First-principles data

KLiMgS2 in I-4m2; r²SCAN; volume 22.1 Å³/atom
GeNZr₂ in P6₃/mmc, hexagonal; PET-OMat-S (machine-learned potential); volume 16.0 Å³/atom
Co₂PdPt₅ in I4/mmm, tetragonal, +2.4% strain applied along the [001] axis; GGA-PBEsol; volume 14.1 Å³/atom
Ga₃Ir₂Ti₃ in P6̄2m, hexagonal; GGA-PBEsol; volume 15.5 Å³/atom
ordered Mg₀.₄Hg₀.₆Se₀.₆Te₀.₄ in R3m, rhombohedral, (0001) in-plane biaxial strain of +3%; GGA-PBEsol; volume 31.1 Å³/atom
ordered Mg₀.₂Hg₀.₄Zn₀.₄Se in I4̄m2, tetragonal; vdW-DF-cx; volume 26.0 Å³/atom
Heusler GaIr₂Mn; PET-OMat-S (machine-learned potential); volume 14.0 Å³/atom
1T-S₂Ti in P3̄m1, trigonal, +2% strain applied along the [112̄0] axis; HSE06+D3(BJ); volume 18.1 Å³/atom; vs experimental value: unstrained S2Ti (P-3m1): volume 19.14 Å³/atom (diffraction)
SnSiAs2 in I-42d; TPSS; volume 23.8 Å³/atom
Heusler Co₂GaMn in Fm3̄m, cubic; r²SCAN; volume 11.4 Å³/atom
K3Bi3Te2SSe3 in Cm; PET-MAD-S 1.6 (machine-learned potential); volume 32.3 Å³/atom
MoNb₂V in Fm3̄m, cubic; optB88-vdW; volume 16.4 Å³/atom
CaMg₃ in P6₃/mmc, hexagonal; r²SCAN; volume 26.9 Å³/atom
ordered Cd₀.₇₅Mg₀.₂₅S in Amm2, orthorhombic; PET-OMat-S (machine-learned potential); volume 25.4 Å³/atom
CuGa₃In₂O₆ in C2/m, monoclinic; GGA-PBEsol; volume 12.1 Å³/atom
Ir₂NbRu in P4/mmm, tetragonal; LDA; volume 14.2 Å³/atom
Ag₅Ti in P4/mmm, tetragonal; HSE (remark: doubtful: a missing or small moment may come from starting with too little spin, or none); volume 17.5 Å³/atom
CaO₄W in P2/c, monoclinic; AM05; volume 12.9 Å³/atom; vs experimental value: CaO4W (I41/a): volume 13.03 Å³/atom (diffraction)
AuZn₅ in P6̄2m, hexagonal; vdW-DF-C09; volume 13.8 Å³/atom
Ca₃N₂ in P3̄m1, trigonal; GGA-PBEsol; volume 16.9 Å³/atom
WRu2Ni in P4/mmm; SOGGA; volume 13.1 Å³/atom
GaAlNAs in P-4m2; PET-OMat-S (machine-learned potential); volume 16.6 Å³/atom
ordered K₀.₇₅Rb₀.₂₅Br in Cmmm, orthorhombic; r²SCAN+D4; volume 37.0 Å³/atom
Li₂Zn₃ in P3̄m1, trigonal; PET-MAD-S 1.6 (machine-learned potential); volume 15.7 Å³/atom